Simulation summary

Compound	Space group	measured	Method	Remark	ΔE$_f$ [eV per atom]
Li1 Ta2	P2$_1$/m, monoclinic	-	hybrid DFT (HSE06)	-	0.35
ordered Ir$_2$PdIn$_{2.5}$Ga$_{0.5}$	I4/mmm, tetragonal	-	hybrid DFT (HSE06)	-	-0.43
Mo4 Ta1 Ti1 W2	P4/mmm, tetragonal	-	AM05	-	-0.13
Cd2 Pd1	I4/mcm, tetragonal	-	mBEEF	doubtful: it includes the strain energy of another functional's geometry	-0.28
KZnAs	P63/mmc	-	DFT (r2SCAN)	-	-0.61
Ga1 Pt1 Sc1 Ti1	P4mm, tetragonal	-	hybrid DFT (HSE06)	-	-0.83
Be1 Cd2 S3	P3m1, trigonal	-	DFT (r2SCAN)	-	-0.83
Sc3Tl2InTe6	C2/m	-	DFT (r2SCAN)	-	-1.07
CuAl2AsS2	I-4m2	-	MS2	doubtful: it includes the strain energy of another functional's geometry	-0.73
ordered Ga$_{0.2}$Al$_{0.8}$P$_{0.2}$Sb$_{0.8}$	R3m, rhombohedral	-	hybrid DFT (HSE06)	-	-0.31
A15 Nb3Sn	Pm-3n	NbSn0.3333 (alloy, Pm-3n): formation enthalpy -21.59 kJ/mol (298 K, Knudsen effusion mass spectrometry at high temperature)	rev-vdW-DF2	-	-0.18
ordered Sn$_{0.5}$Ge$_{0.25}$Si$_{0.25}$	I2$_1$2$_1$2$_1$, orthorhombic	-	PET-OMAD-S (machine-learned potential)	-	0.08